Task: estimate the PBEsol result for α-quartz germania (P3121) (uniaxially strained by +1.6% along [1-100], zero transverse strain).
Answer: static dielectric constant ε_0 6.4
Experiment gives unstrained GeO2 (P42/mnm) a static permittivity of 14.5 (single crystal, in the basal plane, infrared reflectance).

Task: estimate the PET-MAD-S 1.6 (machine-learned potential) result for orthorhombic TiZrN (Cmmm).
Answer: cell volume per atom 14.2 Å³/atom

Task: estimate the HSE06 result for NbAgIn2 (P4/mmm).
Answer: stiffness matrix element C13 84.78 GPa, stiffness matrix element C33 177.3 GPa, stiffness matrix element C44 58.01 GPa, Voigt-Reuss-Hill Poisson ratio ν_VRH 0.289, aggregate compressional wave velocity V_P 4.523 km s⁻¹ and polycrystalline shear wave velocity 2.464 km s⁻¹

Q: What does HISS give for MoAs2 (C2/m) (+2.25% shear strain between [001] and [010])?
A: The near-Fermi-level density of states (DOS, window half-width ≈ 0.2 eV) is 0.139 states/eV per atom, the E_strain is 1.733 meV/atom and the τ_shear is 1.521 GPa.

Q: What does r2SCAN+D3(BJ) give for orthorhombic CsH2I (Pmmn)?
A: The CBM effective mass is 1.14 mₑ.

Q: What does SCAN0 give for Y2Se3 (C2/m) (+3% biaxial strain in the (001) plane)?
A: The computed minimum direct band gap is 3.451 eV.

Q: What does SevenNet-0 (machine-learned potential) give for hexagonal Co2Ru3Mo (P-6m2) (remark: without LO-TO splitting)?
A: The highest Γ-point phonon frequency is 319 cm-1.

Task: estimate the r2SCAN+SOC result for hcp nickel (under +3% shear between [1-100] and [11-20]).
Answer: computed band gap 0.00 eV
When unstrained Ni (Fm-3m) is measured, the band gap is 0 eV (a metal, no gap).